Crystal; Symmetry; System; expt.; Functional; Remark; Result
trigonal Au2YCa2O4Cl; P-3m1, trigonal; -; -; DFT-HSE06; -; "calculated lowest direct bandgap 3.80 eV; calculated electronic band gap E_g with SOC included 3.46 eV"
tetragonal BiPt2Y2Pr2Ca; I-42m, tetragonal; -; -; DFT-r2SCAN; -; mean atomic volume 27.7 Å³/atom
orthorhombic scandium titanium ruthenium silicide ScTi3Ru6Si2; Immm, orthorhombic; -; -; DFT-r2SCAN; -; "ρ_calc 8.46 g/cm3; E_hull (compound itself excluded from the hull) 54 meV atom⁻¹; cohesion energy 6.27 eV per atom; density of states at the Fermi energy 0.41 per eV per atom"
In4SbAsP2; C2; (30-2) surface; -; r2SCAN+rVV10; -; γ_surf 0.71 J/m2
trigonal KRbSeO3; P-3m1, trigonal; -; -; DFT-r2SCAN; -; formation energy from the elements -1.61 eV per atom
tetragonal Ta3Nb3Pb2 intermetallic; P4mm, tetragonal; -; -; DFT-r2SCAN; -; mean atomic volume 21.2 Å³/atom
trigonal Y3O3ClF2; P-3m1, trigonal; -; -; r2SCAN+rVV10; -; incompressibility 70 GPa
rhombohedral aluminum titanium nitride Al3Ti8N7 (0001); R-3m, rhombohedral; -; -; DFT-r2SCAN; -; γ_surf 2.45 J/m2
Hf9ZrInGa3C6Sb; P3m1; -; -; DFT-r2SCAN; -; "ρ_calc 10.73 g/cm3; E_hull (compound itself excluded from the hull) 49 meV atom⁻¹"
rhombohedral potassium lanthanum oxide KLaO2 (0001); R-3m, rhombohedral; -; -; DFT-r2SCAN; -; γ_surf 0.62 J/m2
monoclinic Cu5NaAs2S8 (0 1 0); Pm, monoclinic; -; -; DFT-r2SCAN; may be polar; γ_surf 0.28 J/m2
monoclinic zirconium oxide ZrO2; P21/m, monoclinic; -; ZrO2 (P21/c): volume = 11.70 Å³/atom (diffraction); DFT-r2SCAN; -; mean atomic volume 12.6 Å³/atom
triclinic zinc gallium sulfide Zn2Ga2S5 (1 0 1); P1, triclinic; -; -; DFT-r2SCAN; may be polar; γ_surf 0.61 J/m2
rhombohedral Sc2MoAl3 intermetallic; R-3m, rhombohedral; (21-31)-oriented surface; -; DFT-r2SCAN; -; E_vac − E_F 3.72 eV
triclinic K23InC12N24; P1, triclinic; -; -; B3LYP; -; "calculated electronic band gap E_g with SOC included 4.25 eV; ρ_calc 2.19 g/cm3"
Au2Ta4N3; P63/mmc; -; -; DFT-PBEsol; -; "ρ_calc 16.71 g/cm3; E_hull (compound itself excluded from the hull) 47 meV atom⁻¹; density of states at the Fermi energy 0.16 per eV per atom"